Calculated properties

crystal	experiment	theory	remark	maximum zone-center phonon frequency (no LO-TO splitting) [cm-1]
rhombohedral dibismuth tritelluride	highest zone-centre phonon = 132.1 cm⁻¹ (Raman)	RPBE	it relaxed far from the starting structure; without LO-TO splitting	137